Simulation summary

Calculations on hexagonal GaCoZr [P-62m] with DFT-r2SCAN yield a transport spin polarization (negative if minority spins dominate) of 9 %, a minimum directional plasma frequency of 2.08 eV, a maximum directional plasma frequency ωp,max of 3.15 eV, a ρλ product of 21.7 10⁻¹⁶ Ω m², a best-axis ρλ product of 15.1 10⁻¹⁶ Ω m² and a ρλ along the worst axis of 27.9 10⁻¹⁶ Ω m².

With TASK, we obtain for tetragonal CdBeGe2P4 [I-4] a theoretical band-gap energy of 1.61 eV.

With DFT-r2SCAN, we obtain for Sc4CoNi2 [R-3m] a theoretical band-gap energy of 0.00 eV.

With HSE06, as a correction to r²SCAN+rVV10, we obtain for a (100)-oriented tetragonal ZnYAsO surface [P4/nmm] (against: CdTe) an ionisation potential at the HSE06 level of 4.17 eV and a depth of the HSE06 conduction band minimum below the vacuum level of 2.36 eV.

With DFT-r2SCAN, we obtain for monoclinic Ga5Ag13 [Pm] an elastic shear modulus of 33 GPa and a modulus of elasticity of 88 GPa.

With DFT-r2SCAN, we obtain for Na5Au4Zn4 [I4/m] a net magnetization of 0.00 Bohr magnetons per atom.

With DFT-PBEsol, we obtain for cubic Cu15Ge4 [I-43d] an average volume per atom of 12.2 Å³/atom.

Calculations on tetragonal RuU2C2 [I4/mmm] with DFT-r2SCAN yield a mass density of 13.40 g/cm3, an energy above the convex hull of competing phases of -41 meV per atom, a cohesive energy per atom of 6.82 eV per atom and a D(EF) of 0.43 per eV per atom.

Calculations on Pt5ZnAl2 [Pbam] with DFT-r2SCAN yield a net magnetization of 0.00 Bohr magnetons per atom.

With r²SCAN+U, we obtain for triclinic Cr8NiCu7O32 [P-1] a mass density of 4.23 g/cm3 and an energy above the convex hull of competing phases of 5 meV per atom.

With r²SCAN+rVV10, we obtain for hexagonal Ta5Ge3B [P63/mcm] an average volume per atom of 15.0 Å³/atom.

With DFT-r2SCAN, we obtain for YCo3Ga2 [P6/mmm] a mass density of 7.57 g/cm3, an energy above the convex hull of competing phases of 76 meV per atom, a cohesive energy per atom of 4.31 eV per atom and a D(EF) of 0.56 per eV per atom.

With r²SCAN+U, we obtain for Ca4MnO5 [R-3m] (element: O) an E_f(V_O) at the surface of 5.63 eV.

Calculations on the (100) surface of CaNd2Te4 [I-42d] with band alignment in G0W0 (on r²SCAN's bands) (remark: 4f levels left out) yield a G0W0 ionization potential of 5.29 eV and an E_vac − E_CBM (G0W0, most stable face) of 3.18 eV.

With DFT-PBEsol, we obtain for Cd2SeS [P-4m2] a net magnetization of 0.00 Bohr magnetons per atom.

Calculations on orthorhombic Bi3B5O12 [Pnma] (scheme: MBD-FI, parts: layers) with HSE06 without dispersion (on r²SCAN+rVV10's structures) yield an E_exf (HSE06, no dispersion) of 32.1 meV/Å^2.

Calculations on tetragonal AlGaBaSe4 [P4/nbm] with r²SCAN+rVV10 yield a smallest principal effective mass of holes of 0.99 m_e, an effective hole mass mh* along the direction of largest mass of 1.20 m_e, a splitting between the spin-up and spin-down valence band maxima of 0.00 eV and a splitting between the top two valence bands at the VBM of 0.00 eV.

Calculations on a germanium-for-tantalum substitution in calciotantite (Ta4CaO11) with r²SCAN, against HSE06's band edges yield a donor level below the CBM of 3.83 eV, an acceptor level position above Ev of 1.28 eV and a trap depth of the deepest defect level, relative to the nearest band edge of 1.28 eV.

With a search for hops corrected in HSE06 (with a learned potential, which alone relaxed some or all structures), we obtain for B-Nb2O5 an Em(V_O) for 3D percolation (HSE06) of 1.49 eV.

Calculations on a (12-32)-oriented rhombohedral SrCs4Br6 surface [R-3c] with r²SCAN+rVV10 yield a surface formation energy of 0.25 J/m^2.

With HSE06+D3, we obtain for rhombohedral Nd2SiI2 [R-3m] an average volume per atom of 33.2 Å³/atom.

Calculations on ZnHfF6 [Fm-3m] with PBE0 yield a net magnetization of 0.00 Bohr magnetons per atom.

Calculations on orthorhombic CuSr2O3 [Immm] with r²SCAN+rVV10 yield a theoretical band-gap energy of 1.14 eV. Experiment gives it a band gap of 1.5 eV (single-chain cuprate).

With r²SCAN+rVV10, we obtain for a (20-1)-oriented monoclinic Au2HgGeTe3S surface [Cm] (remark: perhaps lowered by a distortion) a surface formation energy of 0.33 J/m^2.

Calculations on rock-salt BiLa with DFT-PBEsol yield an elastic shear modulus of 28 GPa and a modulus of elasticity of 72 GPa.

Calculations on tetragonal BeK2GeTe4 [I-42m] with DFT-HSE06 yield a theoretical band-gap energy of 1.09 eV.

With DFT-r2SCAN, we obtain for orthorhombic Sn4Rh2Nd [Pnma] a ΔEf of -0.66 eV per atom.

Calculations on rhombohedral Sc3AsTe2 [R-3m] with DFT-r2SCAN yield an incompressibility of 75 GPa.

With r²SCAN+rVV10, we obtain for monoclinic SnGaY2 [P21/m] an incompressibility of 74 GPa.

With DFT-r2SCAN, we obtain for hexagonal ZnMg2BN3 [P63/mmc] a ΔEf of -0.88 eV per atom.

Calculations on chlorine in an interstitial position in monoclinic Sn2Zn2SbP3 [C2] with r²SCAN+rVV10, against HSE06's band edges yield a donor level below the CBM of 0.42 eV, an acceptor level position above Ev of 1.04 eV and a trap depth of the deepest defect level, relative to the nearest band edge of 0.42 eV.

With r²SCAN+rVV10, we obtain for Li7Mg5 [C2/m] an average volume per atom of 20.4 Å³/atom.